Relaxed structures from a DFT study of interstitial Ar in HfSiO4 (I41/amd)

They can include metastable forms and reference structures, such as a clean host or a free molecule. Learned potentials proposed many of the starting structures, and made any amorphous part.

A periodic cell (ArHf16O64Si16, charge +1, net moment 1 μB), relaxed in DD-RSH-CAM with forces of up to 0.19 eV/Å left:
97
Lattice="6.5812 -6.5812 5.9708 6.5812 6.5812 5.9708 -6.5812 -6.5812 5.9708" pbc="T T T"
O -1.211 -1.653 2.659
O 1.203 -1.643 2.679
Si -0.013 -1.637 3.744
Hf 3.294 1.6 3.766
O 3.281 -2.833 4.191
O 3.286 -0.444 4.165
O -0.02 -2.817 4.85
O -0.029 -0.424 4.812
Hf -0.049 -4.912 5.239
Si 3.273 -1.622 5.256
O 2.087 1.632 5.641
O 4.48 1.652 5.633
O -4.517 -4.956 5.654
O -2.109 -4.971 5.659
O 2.081 -4.936 5.657
O 4.472 -4.924 5.672
O 4.477 -1.652 6.318
O 2.067 -1.625 6.313
Si -3.309 -5.02 6.712
Hf -0.007 -1.657 6.717
Hf 6.528 -1.708 6.724
Si 3.284 1.65 6.723
Hf 6.571 4.946 6.715
Si 3.267 -4.937 6.753
O 6.599 -6.155 7.12
O -0.009 -6.149 7.134
O 6.556 -3.763 7.098
O 6.54 2.884 7.122
O 0.006 -3.746 7.152
O 6.36 0.499 7.185
O -3.308 -6.201 7.798
O 3.275 -6.143 7.812
O -3.285 -3.839 7.822
O 3.262 -3.725 7.803
O 3.271 0.45 7.8
O 3.264 2.864 7.774
Ar 8.627 0.264 7.923
Hf -3.301 -8.231 8.217
Hf 3.285 -8.233 8.21
Si 0.002 -4.955 8.223
Si 6.592 -4.952 8.191
Hf 3.271 -1.627 8.232
Si 6.435 1.744 8.25
O -1.218 -8.214 8.648
O 1.199 -8.205 8.635
O 7.754 -1.882 8.63
O -1.201 -1.711 8.631
O 5.354 -1.675 8.639
O 1.192 -1.626 8.622
O 5.383 -4.951 9.237
O -1.207 -4.959 9.301
O 1.199 -4.959 9.307
O 7.797 -4.939 9.271
O 5.261 1.727 9.329
O 7.635 1.859 9.371
Si -0.004 -8.214 9.715
Hf 3.298 -4.919 9.672
Si 0.005 -1.661 9.707
Si 6.569 -1.69 9.706
Hf 3.23 1.648 9.705
Hf 9.883 1.741 9.853
O 3.244 -9.438 10.09
O 9.899 -2.866 10.126
O 3.238 -2.821 10.094
O 3.273 -0.427 10.134
O 9.899 -0.432 10.069
O 3.33 -7.017 10.175
O 6.594 -0.43 10.724
O -0.023 -9.43 10.784
O 0.015 -7.026 10.823
O 0.009 -2.862 10.779
O 6.587 -2.848 10.819
O -0.019 -0.449 10.77
Hf -0.004 -11.529 11.193
Si 3.288 -8.269 11.197
Hf -0.019 -4.93 11.214
Hf 6.625 -4.921 11.161
Si 3.276 -1.641 11.194
Si 9.876 -1.621 11.177
O 4.584 -4.625 11.451
O 2.168 -4.899 11.623
O 8.667 -1.62 12.249
O 4.493 -8.427 12.268
O 2.085 -8.322 12.278
O 2.082 -1.669 12.284
O 4.483 -1.669 12.272
O 11.073 -1.621 12.261
Si 3.469 -4.744 12.555
Hf 6.584 -1.647 12.688
O 6.531 -6.128 13.105
O 6.574 -3.72 13.134
O 4.095 -6.128 13.298
O 3.296 -3.778 13.814
Hf 3.368 -8.469 14.174
Si 6.539 -4.928 14.195
O 5.35 -4.905 15.308
O 7.747 -4.95 15.264

A periodic cell (ArHf16O64Si16), relaxed in DD-RSH-CAM with forces of up to 0.16 eV/Å left:
97
Lattice="6.5812 -6.5812 5.9708 6.5812 6.5812 5.9708 -6.5812 -6.5812 5.9708" pbc="T T T"
O -1.2 -1.665 2.65
O 1.197 -1.989 2.72
Si -0.003 -1.716 3.744
Hf 3.344 1.688 3.715
O 3.341 -2.836 4.147
O 3.237 -0.437 4.078
O 0.023 -0.449 4.756
O -0.06 -2.86 4.872
Hf 0.021 -4.929 5.222
Si 3.281 -1.61 5.204
O 2.073 -4.926 5.639
O 4.444 -4.853 5.568
O -2.019 -4.793 5.566
O 2.085 1.65 5.62
O 4.482 1.622 5.637
O -4.409 -4.837 5.671
O 2.078 -1.637 6.282
O 4.49 -1.579 6.275
Si 3.289 -4.921 6.702
Si -3.132 -4.792 6.711
Hf -0.007 -1.635 6.724
Hf 6.586 -1.603 6.704
Si 3.274 1.646 6.715
Hf 6.519 4.831 6.708
O 0.015 -6.127 7.149
O 6.069 -5.953 7.122
O 6.574 -3.634 7.128
O 6.604 0.441 7.126
O 6.509 2.814 7.1
O -0.008 -3.71 7.166
Ar -4.92 -6.602 7.405
O 3.277 -6.127 7.778
O -2.778 -5.93 7.81
O 3.299 -3.71 7.758
O -3.281 -3.617 7.799
O 3.267 0.447 7.802
O 3.278 2.858 7.785
Hf -3.231 -8.334 8.218
Hf 3.287 -8.214 8.217
Si 0.003 -4.92 8.224
Si 6.431 -4.814 8.214
Hf 3.296 -1.635 8.203
Si 6.572 1.634 8.207
O -1.192 -8.252 8.625
O 1.213 -8.209 8.624
O 1.212 -1.642 8.645
O 5.378 -1.609 8.621
O 7.79 -1.605 8.64
O -1.2 -1.575 8.651
O 7.712 -4.874 9.243
O 1.221 -4.923 9.286
O 5.368 1.629 9.262
O 7.782 1.659 9.275
O -1.149 -4.851 9.361
O 5.318 -4.799 9.36
Si 0.015 -8.219 9.697
Hf 3.273 -4.93 9.703
Si 0.009 -1.612 9.722
Si 6.578 -1.624 9.703
Hf 9.867 1.648 9.707
Hf 3.286 1.658 9.719
O 3.364 -2.862 10.047
O 3.289 -9.399 10.104
O 3.304 -7.002 10.113
O 9.865 -2.834 10.128
O 9.872 -0.423 10.144
O 3.257 -0.45 10.178
O 0.002 -9.416 10.77
O -0.002 -7.004 10.755
O -0.06 -2.836 10.78
O 6.585 -2.822 10.79
O 0.056 -0.436 10.845
O 6.568 -0.423 10.785
Hf -0.053 -11.473 11.207
Si 3.293 -8.203 11.193
Hf 0.006 -4.933 11.19
Hf 6.586 -4.926 11.18
Si 3.29 -1.726 11.18
Si 9.854 -1.639 11.202
O 2.091 -4.926 11.621
O 4.505 -4.948 11.636
O 2.091 -2.036 12.195
O 2.08 -8.184 12.256
O 4.495 -8.19 12.274
O 4.484 -1.659 12.279
O 11.06 -1.67 12.274
O 8.656 -1.627 12.274
Si 3.3 -4.945 12.69
Hf 6.582 -1.631 12.682
O 6.605 -6.133 13.097
O 6.593 -3.722 13.112
O 3.269 -6.137 13.771
O 3.363 -3.768 13.801
Hf 3.287 -8.178 14.193
Si 6.597 -4.934 14.182
O 5.389 -4.956 15.261
O 7.786 -4.93 15.278

A periodic cell (ArHf16O64Si16, charge -1, net moment 1 μB), relaxed in DD-RSH-CAM with forces of up to 0.12 eV/Å left:
97
Lattice="6.5812 -6.5812 5.9708 6.5812 6.5812 5.9708 -6.5812 -6.5812 5.9708" pbc="T T T"
O 1.177 -1.677 2.641
O -1.225 -1.721 2.672
Si -0.005 -1.657 3.729
Hf 3.326 1.664 3.716
O 3.273 -0.422 4.139
O 3.265 -2.832 4.165
O 0.023 -2.845 4.823
O -0.028 -0.439 4.795
Hf 0.043 -4.93 5.214
Si 3.279 -1.619 5.223
O -1.977 -4.854 5.608
O 4.453 -4.863 5.592
O -4.315 -4.521 5.598
O 2.075 1.644 5.638
O 2.077 -4.938 5.651
O 4.485 1.633 5.653
O 2.079 -1.617 6.309
O 4.49 -1.616 6.297
Ar -4.878 -6.498 6.737
Si 3.294 -4.923 6.711
Si -3.125 -4.76 6.723
Hf -0.005 -1.638 6.724
Hf 6.586 -1.645 6.716
Si 3.274 1.641 6.723
Hf 6.502 4.869 6.726
O 6.594 0.418 7.14
O 6.534 2.812 7.13
O 0.024 -6.127 7.156
O 6.038 -6.12 7.235
O 0.002 -3.713 7.153
O 6.579 -3.731 7.15
O 3.269 -6.122 7.795
O -2.881 -5.951 7.845
O 3.294 -3.711 7.766
O -3.228 -3.613 7.839
O 3.277 0.441 7.808
O 3.265 2.852 7.793
Hf -3.26 -8.24 8.195
Hf 3.29 -8.21 8.212
Si 0.011 -4.918 8.226
Si 6.456 -4.937 8.229
Hf 3.286 -1.634 8.216
Si 6.575 1.62 8.212
O -1.173 -8.22 8.625
O 1.223 -8.21 8.645
O -1.212 -1.609 8.627
O 5.374 -1.622 8.631
O 7.782 -1.635 8.634
O 1.196 -1.658 8.651
O 7.756 -5.004 9.215
O 1.227 -4.912 9.289
O 5.376 1.625 9.278
O 7.789 1.648 9.276
O -1.15 -4.869 9.351
O 5.346 -4.819 9.383
Si 0.013 -8.202 9.709
Hf 3.282 -4.93 9.71
Si -0.021 -1.636 9.719
Si 6.577 -1.638 9.709
Hf 3.298 1.694 9.729
Hf 9.886 1.672 9.708
O 3.385 -2.865 10.037
O 3.343 -9.364 10.067
O 3.305 -6.986 10.13
O 9.838 -2.839 10.139
O 9.863 -0.426 10.142
O 3.213 -0.453 10.206
O -0.005 -9.388 10.793
O 0.003 -6.992 10.773
O -0.082 -2.856 10.777
O 6.596 -2.839 10.788
O -0.037 -0.454 10.809
O 6.58 -0.432 10.782
Hf -0.024 -11.475 11.222
Si 3.296 -8.202 11.192
Hf 0.004 -4.924 11.206
Hf 6.581 -4.928 11.2
Si 3.279 -1.753 11.19
Si 9.835 -1.639 11.206
O 2.092 -4.942 11.623
O 4.503 -4.922 11.651
O 2.098 -2.161 12.192
O 2.086 -8.191 12.261
O 4.5 -8.214 12.267
O 11.028 -1.681 12.286
O 4.488 -1.638 12.265
O 8.634 -1.62 12.278
Si 3.292 -4.922 12.707
Hf 6.571 -1.629 12.703
O 6.598 -6.136 13.108
O 6.598 -3.725 13.121
O 3.276 -6.139 13.766
O 3.35 -3.762 13.824
Hf 3.284 -8.173 14.204
Si 6.595 -4.936 14.193
O 5.382 -4.952 15.251
O 7.792 -4.941 15.278

A periodic cell (ArHf16O64Si16, charge -2), relaxed in DD-RSH-CAM with forces of up to 0.15 eV/Å left:
97
Lattice="6.5812 -6.5812 5.9708 6.5812 6.5812 5.9708 -6.5812 -6.5812 5.9708" pbc="T T T"
O -1.209 -1.649 2.633
O 1.2 -1.727 2.716
Si -0.041 -1.655 3.745
Hf 3.288 1.666 3.702
O 3.259 -0.483 4.103
O -0.222 -2.829 4.837
O 0.009 -0.433 4.802
Ar 2.27 -3.015 5.1
Hf 0.004 -4.978 5.231
O 4.476 -4.964 5.635
O 2.031 1.831 5.645
O 4.564 1.946 5.598
O 2.035 -5.345 5.75
O -4.513 -4.962 5.664
O -2.083 -4.968 5.663
Si 3.337 -0.587 5.718
O 4.45 -1.584 6.407
O 2.046 -1.21 6.57
Si 3.346 1.458 6.645
Si 3.277 -5.068 6.719
Si -3.298 -4.977 6.725
Hf 6.527 -1.656 6.722
Hf -0.025 -1.607 6.763
Hf 6.607 4.906 6.751
O 6.579 -6.156 7.148
O -0.046 -6.125 7.102
O 0.055 -3.716 7.124
O 6.564 -3.739 7.121
O 6.544 0.427 7.157
O 6.631 2.831 7.15
O 3.385 -6.227 7.837
O -3.281 -6.15 7.812
O 3.222 -3.811 7.768
O -3.301 -3.743 7.778
O 3.32 2.758 7.77
O 3.37 0.453 8.043
Hf 3.304 -8.352 8.19
Si -0.002 -4.935 8.183
Si 6.576 -4.94 8.202
Si 6.604 1.635 8.23
Hf -3.194 -8.347 8.261
Hf 3.266 -1.667 8.325
O -1.093 -7.984 8.544
O -1.206 -1.662 8.639
O 7.763 -1.646 8.628
O 1.25 -8.251 8.659
O 1.185 -1.675 8.707
O 5.362 -1.714 8.666
O -1.21 -4.907 9.248
O 1.195 -4.991 9.251
O 5.381 -4.924 9.278
O 7.787 -4.926 9.263
O 7.805 1.613 9.312
O 5.416 1.651 9.321
O -2.541 -9.655 9.546
Hf 9.965 1.658 9.557
Si -0.001 -8.212 9.698
Hf 3.288 -5.015 9.669
Si -0.024 -1.656 9.746
Si 6.571 -1.671 9.716
Hf 3.314 1.621 9.723
O 3.304 -9.466 10.134
O 3.316 -7.072 10.123
O 9.834 -2.849 10.067
O 9.918 -0.488 10.078
O 3.254 -2.922 10.157
O 3.306 -0.504 10.212
O -0.012 -9.439 10.755
O -0.056 -7.031 10.807
O 0.019 -2.867 10.797
O 6.585 -2.864 10.793
O -0.006 -0.464 10.826
O 6.538 -0.466 10.783
Hf -0.018 -11.537 11.193
Si 3.28 -8.258 11.204
Hf -0.031 -4.926 11.18
Hf 6.602 -4.921 11.196
Si 9.881 -1.668 11.177
Si 3.277 -1.724 11.253
O 2.054 -5.109 11.515
O 4.483 -4.984 11.575
O 11.089 -1.685 12.247
O 2.055 -8.253 12.259
O 4.466 -8.223 12.305
O 4.505 -1.755 12.298
O 2.059 -1.666 12.288
O 8.679 -1.678 12.263
Si 3.237 -5.026 12.592
Hf 6.597 -1.633 12.701
O 6.581 -6.116 13.08
O 6.52 -3.707 13.172
O 3.045 -3.808 13.569
O 3.314 -6.189 13.716
Hf 3.268 -8.243 14.185
Si 6.612 -4.95 14.188
O 5.44 -5.174 15.256
O 7.802 -4.924 15.272

A periodic cell (ArHf16O64Si16, charge +1, net moment 1 μB), relaxed in HSE06:
97
Lattice="6.5812 -6.5812 5.9708 6.5812 6.5812 5.9708 -6.5812 -6.5812 5.9708" pbc="T T T"
O 1.109 -1.651 2.623
O -1.267 -1.626 2.649
Si -0.078 -1.626 3.735
Hf 3.229 1.697 3.726
O 3.193 -0.435 4.143
O 3.078 -2.854 4.153
O -0.032 -2.832 4.79
O -0.014 -0.41 4.796
Hf 0.022 -4.888 5.206
Si 3.245 -1.644 5.226
O -4.497 -4.947 5.597
O 2.112 -4.919 5.597
O 4.517 -4.901 5.634
O 4.497 1.624 5.591
O 2.081 1.668 5.636
O -2.065 -4.956 5.7
O 4.51 -1.695 6.241
O 2.074 -1.594 6.338
Si -3.336 -4.928 6.714
Si 3.298 -4.923 6.705
Hf 6.597 -1.653 6.745
Hf 0.003 -1.582 6.711
Si 3.305 1.646 6.704
Hf 6.543 4.929 6.69
O 0.224 -6.002 7.05
O 6.58 -6.157 7.145
O 0.088 -3.614 7.084
O 6.555 0.438 7.109
O 6.558 2.855 7.118
O 6.566 -3.731 7.178
O -3.537 -6.119 7.792
O 3.293 -6.145 7.772
O -3.326 -3.705 7.78
O 3.278 -3.719 7.794
O 3.316 0.438 7.788
O 3.304 2.868 7.772
Hf -3.516 -8.306 8.222
Hf 3.284 -8.218 8.201
Si 6.566 -4.946 8.227
Si 0.103 -4.788 8.168
Hf 3.287 -1.641 8.211
Si 6.561 1.641 8.196
Ar -1.38 -6.955 8.523
O 1.156 -8.229 8.567
O -1.201 -1.627 8.616
O 1.227 -1.619 8.647
O 5.367 -1.631 8.604
O 7.801 -1.615 8.619
O -1.216 -9.026 9.055
O -1.159 -4.692 9.228
O 5.356 -4.955 9.299
O 1.24 -4.901 9.304
O 7.76 -4.903 9.323
O 7.779 1.631 9.267
O 5.362 1.656 9.289
Hf 3.302 -4.928 9.706
Si 0.004 -1.642 9.697
Si 6.578 -1.62 9.667
Hf 3.294 1.642 9.702
Hf 9.858 1.652 9.704
Si 0.164 -8.408 9.819
O 3.265 -9.429 10.116
O 3.264 -7.013 10.103
O 3.321 -2.854 10.133
O 9.866 -2.838 10.1
O 3.323 -0.435 10.143
O 9.897 -0.415 10.106
O 0.024 -7.097 10.765
O 0.011 -2.843 10.79
O 6.588 -2.83 10.751
O -0.015 -0.436 10.778
O 6.575 -0.426 10.765
O 0.312 -9.522 10.934
Hf 0.014 -11.559 11.229
Si 3.291 -8.214 11.195
Hf 0.004 -4.924 11.178
Hf 6.571 -4.927 11.196
Si 3.32 -1.649 11.219
Si 9.899 -1.627 11.165
O 2.068 -4.954 11.611
O 4.495 -4.917 11.62
O 8.681 -1.635 12.232
O 2.106 -8.169 12.3
O 4.514 -8.211 12.255
O 2.068 -1.673 12.266
O 4.512 -1.667 12.338
O 11.082 -1.642 12.259
Hf 6.673 -1.647 12.548
Si 3.276 -4.946 12.684
O 6.564 -6.106 13.099
O 6.621 -3.697 13.05
O 3.317 -6.137 13.772
O 3.221 -3.733 13.762
Hf 3.308 -8.21 14.16
Si 6.594 -4.888 14.165
O 7.805 -4.929 15.23
O 5.382 -4.865 15.254

A periodic cell (ArHf16O64Si16, charge +1, net moment 1 μB), relaxed in DD-RSH-CAM with forces of up to 0.24 eV/Å left:
97
Lattice="6.5812 -6.5812 5.9708 6.5812 6.5812 5.9708 -6.5812 -6.5812 5.9708" pbc="T T T"
O 1.096 -1.649 2.625
O -1.266 -1.626 2.652
Si -0.083 -1.628 3.736
Hf 3.23 1.695 3.728
O 3.09 -2.846 4.149
O 3.2 -0.443 4.139
O -0.034 -2.827 4.789
O -0.02 -0.418 4.794
Hf 0.02 -4.884 5.206
Si 3.246 -1.642 5.223
O -4.493 -4.945 5.6
O 2.117 -4.916 5.6
O 4.511 -4.905 5.637
O 4.49 1.63 5.597
O 2.086 1.67 5.638
O -2.077 -4.952 5.696
O 4.503 -1.689 6.239
O 2.079 -1.599 6.331
Si -3.336 -4.924 6.713
Si 3.298 -4.923 6.705
Hf 0.004 -1.586 6.71
Si 3.303 1.648 6.705
Hf 6.536 4.927 6.69
Hf 6.599 -1.652 6.75
O 6.577 -6.152 7.146
O 0.214 -5.99 7.053
O 0.078 -3.619 7.095
O 6.56 0.445 7.113
O 6.559 2.851 7.12
O 6.565 -3.739 7.182
O -3.526 -6.109 7.789
O 3.291 -6.139 7.77
O -3.322 -3.711 7.782
O 3.282 -3.725 7.79
O 3.311 0.446 7.785
O 3.301 2.865 7.77
Hf -3.545 -8.302 8.216
Hf 3.289 -8.217 8.204
Si 6.565 -4.947 8.228
Si 0.099 -4.79 8.175
Hf 3.286 -1.638 8.204
Si 6.562 1.643 8.197
Ar -1.378 -6.985 8.494
O 1.155 -8.234 8.57
O -1.194 -1.622 8.619
O 1.218 -1.617 8.646
O 5.372 -1.632 8.606
O 7.794 -1.619 8.616
O -1.191 -9.03 9.1
O -1.149 -4.718 9.236
O 5.363 -4.954 9.3
O 1.238 -4.895 9.302
O 7.755 -4.91 9.32
O 7.774 1.638 9.267
O 5.368 1.653 9.286
Hf 3.302 -4.926 9.705
Si 0.004 -1.64 9.697
Si 6.579 -1.622 9.663
Hf 3.296 1.644 9.699
Hf 9.861 1.65 9.706
Si 0.191 -8.404 9.834
O 3.265 -9.419 10.119
O 3.265 -7.017 10.107
O 3.314 -2.846 10.127
O 9.866 -2.832 10.101
O 3.315 -0.441 10.141
O 9.892 -0.424 10.106
O 6.595 -2.826 10.746
O 0.035 -7.102 10.768
O 0.007 -2.834 10.788
O -0.01 -0.444 10.781
O 6.582 -0.436 10.76
O 0.317 -9.517 10.941
Hf 0.012 -11.558 11.228
Si 3.294 -8.211 11.196
Hf 0.001 -4.917 11.181
Hf 6.57 -4.933 11.195
Si 3.316 -1.651 11.212
Si 9.897 -1.629 11.163
O 2.073 -4.945 11.613
O 4.487 -4.916 11.623
O 8.685 -1.636 12.229
O 2.115 -8.171 12.299
O 4.51 -8.206 12.255
O 2.071 -1.673 12.262
O 4.505 -1.674 12.321
O 11.075 -1.64 12.255
Hf 6.679 -1.653 12.53
Si 3.274 -4.941 12.684
O 6.569 -6.099 13.098
O 6.61 -3.702 13.057
O 3.31 -6.128 13.769
O 3.227 -3.733 13.761
Hf 3.309 -8.208 14.157
Si 6.591 -4.892 14.169
O 7.8 -4.922 15.228
O 5.388 -4.884 15.256

A periodic cell (ArHf16O64Si16, charge +1, atomic moments summing to 0.9 μB), relaxed in r2SCAN:
97
Lattice="6.5812 -6.5812 5.9708 6.5812 6.5812 5.9708 -6.5812 -6.5812 5.9708" pbc="T T T"
O -1.216 -1.855 2.66
O 1.217 -1.75 2.651
Si 0.001 -1.691 3.734
Hf 3.302 1.651 3.719
O 3.312 -2.859 4.14
O 3.27 -0.433 4.095
O 0.049 -2.868 4.848
O -0.049 -0.423 4.752
Hf 0.063 -4.934 5.217
Si 3.291 -1.629 5.211
O 2.113 -4.951 5.633
O 4.527 -4.889 5.579
O -1.96 -4.842 5.588
O -4.355 -4.705 5.554
O 2.076 1.618 5.612
O 4.504 1.622 5.625
O 2.078 -1.621 6.297
O 4.518 -1.631 6.282
Si 3.336 -4.92 6.7
Si -3.135 -4.826 6.675
Hf 0.004 -1.648 6.719
Hf 6.59 -1.65 6.708
Si 3.283 1.624 6.705
Hf 6.497 4.727 6.734
Ar -5.272 -6.32 7.032
O 0.019 -6.143 7.122
O 6.579 -3.774 7.072
O 6.602 0.377 7.123
O 6.572 2.766 7.099
O 0.025 -3.702 7.154
O 5.793 -6.164 7.526
O -3.028 -6.096 7.739
O 3.358 -6.143 7.788
O -3.256 -3.69 7.817
O 3.294 -3.707 7.769
O 3.297 0.42 7.799
O 3.271 2.846 7.779
Hf -3.236 -8.298 8.206
Hf 3.297 -8.245 8.212
Si 0.002 -4.932 8.205
Hf 3.285 -1.642 8.21
Si 6.599 1.573 8.211
Si 6.395 -4.792 8.313
O -1.198 -8.234 8.607
O 1.236 -8.2 8.614
O 5.373 -1.667 8.619
O 7.799 -1.668 8.607
O -1.215 -1.613 8.64
O 1.214 -1.612 8.649
O 1.215 -4.951 9.288
O -1.202 -4.924 9.303
O 7.712 -4.917 9.271
O 5.386 1.616 9.268
O 7.82 1.634 9.276
O 5.28 -4.644 9.435
Si 0.018 -8.199 9.675
Hf 3.249 -4.92 9.738
Si -0.006 -1.614 9.728
Si 6.592 -1.644 9.701
Hf 9.88 1.636 9.702
Hf 3.335 1.669 9.685
O 3.31 -9.408 10.07
O 3.325 -6.992 10.11
O 3.284 -2.856 10.07
O 9.85 -2.873 10.116
O 9.888 -0.436 10.127
O 3.273 -0.414 10.181
O 0.008 -9.423 10.743
O 0.002 -7.008 10.769
O -0.028 -2.869 10.779
O 6.634 -2.836 10.807
O 6.596 -0.418 10.766
O -0.019 -0.417 10.853
Hf -0.008 -11.426 11.065
Si 3.303 -8.218 11.183
Hf -0.008 -4.968 11.171
Hf 6.573 -4.922 11.217
Si 3.302 -1.692 11.193
Si 9.859 -1.661 11.192
O 2.065 -4.937 11.621
O 4.502 -4.948 11.654
O 2.075 -8.224 12.252
O 4.511 -8.24 12.275
O 2.109 -1.906 12.275
O 4.529 -1.685 12.262
O 11.075 -1.721 12.272
O 8.662 -1.622 12.282
Si 3.281 -4.953 12.704
Hf 6.598 -1.632 12.669
O 6.595 -6.155 13.08
O 6.612 -3.713 13.095
O 3.271 -6.167 13.779
O 3.326 -3.756 13.806
Si 6.606 -4.94 14.147
Hf 3.299 -8.214 14.185
O 5.39 -4.93 15.235
O 7.803 -4.942 15.252

A periodic cell (ArHf16O64Si16, charge -1, atomic moments summing to 0.7 μB), relaxed in r2SCAN with forces of up to 0.23 eV/Å left:
97
Lattice="6.5812 -6.5812 5.9708 6.5812 6.5812 5.9708 -6.5812 -6.5812 5.9708" pbc="T T T"
O -1.225 -1.551 2.572
O 1.208 -1.73 2.749
Si -0.107 -1.66 3.733
Hf 3.295 1.686 3.725
O 3.73 -2.696 4.091
O 3.368 -0.334 4.108
O -0.533 -2.848 4.743
O 0.006 -0.437 4.81
Hf -0.071 -5.019 5.232
Ar 1.741 -3.225 5.248
Si 3.453 -1.491 5.229
O -2.119 -4.984 5.634
O -4.53 -4.923 5.643
O 4.506 -4.937 5.649
O 2.096 -5.498 5.729
O 4.525 1.645 5.657
O 2.088 1.667 5.661
O 4.608 -1.589 6.354
O 2.25 -1.21 6.366
Si 3.287 -5.062 6.73
Si -3.32 -4.942 6.721
Hf 6.632 -1.653 6.738
Hf -0.011 -1.607 6.706
Si 3.31 1.654 6.735
Hf 6.594 4.93 6.723
O -0.078 -6.164 7.142
O 6.603 -6.154 7.134
O -0.028 -3.735 7.115
O 6.588 -3.727 7.136
O 6.623 0.424 7.134
O 6.573 2.851 7.156
O 3.216 -3.745 7.718
O -3.315 -6.153 7.791
O -3.287 -3.718 7.789
O 3.32 2.882 7.801
O 3.412 -6.176 7.893
O 3.368 0.486 7.868
Hf -3.241 -8.22 8.235
Hf 3.291 -8.239 8.216
Si -0.012 -4.935 8.204
Si 6.588 -4.941 8.217
Hf 3.308 -1.606 8.199
Si 6.598 1.624 8.231
O -1.147 -8.164 8.564
O 1.251 -8.206 8.635
O -1.195 -1.67 8.635
O 1.231 -1.665 8.609
O 5.376 -1.683 8.64
O 7.811 -1.654 8.643
O 1.219 -4.963 9.274
O -1.211 -4.908 9.302
O 5.375 -4.92 9.3
O 7.804 -4.94 9.295
O 5.367 1.564 9.291
O 7.797 1.615 9.323
Si 0.021 -8.219 9.697
Hf 3.296 -4.934 9.71
Si 0.026 -1.657 9.702
Si 6.586 -1.686 9.711
Hf 3.304 1.647 9.713
Hf 9.922 1.624 9.721
O 3.286 -9.435 10.127
O 3.285 -2.874 10.108
O 9.872 -2.866 10.124
O 9.956 -0.469 10.063
O 3.273 -0.441 10.129
O 3.308 -7.002 10.155
O 0.032 -9.442 10.77
O 0.009 -7.007 10.78
O 0.026 -2.87 10.79
O 6.606 -2.895 10.79
O 6.541 -0.486 10.798
O 0.029 -0.435 10.779
Hf 0.006 -11.511 11.19
Si 3.308 -8.225 11.215
Hf 0.006 -4.943 11.2
Hf 6.601 -4.943 11.211
Si 3.283 -1.665 11.201
Si 9.885 -1.638 11.188
O 2.079 -4.92 11.612
O 4.515 -4.919 11.624
O 11.109 -1.639 12.248
O 2.08 -8.241 12.278
O 4.476 -8.157 12.341
O 2.074 -1.663 12.293
O 4.506 -1.677 12.274
O 8.675 -1.665 12.276
Si 3.292 -4.922 12.7
Hf 6.597 -1.645 12.691
O 6.581 -6.12 13.098
O 6.596 -3.7 13.119
O 3.275 -6.145 13.765
O 3.285 -3.717 13.792
Hf 3.315 -8.215 14.188
Si 6.608 -4.921 14.186
O 5.409 -4.948 15.274
O 7.828 -4.934 15.254
